compound; space group; case; method; result; experimental value
tetragonal TlPd₂Te₂; I4/mmm; wavelength: 633, thickness: 10; GGA-PBE; "CIELAB yellow-blue coordinate b* -13; chroma 13; solar absorptivity of a planar surface 47 %; luminous transmittance T_lum at a film thickness of 10 nm 41 %; spectral bandwidth of optical hyperbolicity 0.00 eV"; -
beta-TaON; -; temperature: 300; r²SCAN; "4-phonon to total scattering rate ratio for heat-carrying modes (phonon BTE, r2SCAN, 300 K) 3 %; mean free path above which phonons carry half of the heat at 300 K (Boltzmann transport, r²SCAN) 68.8 nm"; -
orthorhombic Ba₂ZnBi₂; Ibam; -; a learned potential, at 300 K with vibrations, on a structure that the potential relaxed and DFT didn't; volume at 300 K from a machine-learned potential including vibrational effects 37.14 Å^3/atom; volume 36.96 Å³/atom (200 K, diffraction)
NaTlO; R3m; -; r2SCAN+rVV10; "density 7.34 g cm⁻³; formation energy with respect to competing phases -22 meV atom⁻¹; energy of cohesion 3.20 eV atom⁻¹"; -
LaCuSiH; P3m1; -; anisotropic Eliashberg theory in PBEsol; critical temperature within the anisotropic Migdal–Eliashberg formalism 1.1 K; -
HfZrO4; Pc; -; r²SCAN; "high-frequency dielectric constant ε∞ 4.87; lowest Γ-point optical vibrational wavenumber 124 cm-1; highest Γ-point phonon frequency including LO–TO splitting 790 cm-1; mean polar phonon frequency 230 cm-1; ionic part of the dielectric constant (εs − ε∞) 18.8"; -
CsAlTe2; I4/mcm; -; r2SCAN+rVV10; net magnetization 0.00 Bohr magnetons per atom; -
CsCuZrS3; Cmcm; -; r²SCAN; average volume per atom 24.1 Å^3/atom; -
RbSnBr3; R-3; -; HSE; theoretical band gap 3.84 eV; -
rhombohedral Cd(OH)Br; R3m; -; G₀W₀@r2SCAN; theoretical direct–fundamental quasiparticle gap difference (G₀W₀, electron–hole interaction neglected) 0.05 eV; -
cubic Ba₄Sb₃; I4̄3d; -; r2SCAN+rVV10; formation enthalpy -1.28 eV atom⁻¹; -
tetragonal Cs₂LiPdI₅; P4/mmm; -; r2SCAN+rVV10; formation enthalpy -1.16 eV atom⁻¹; -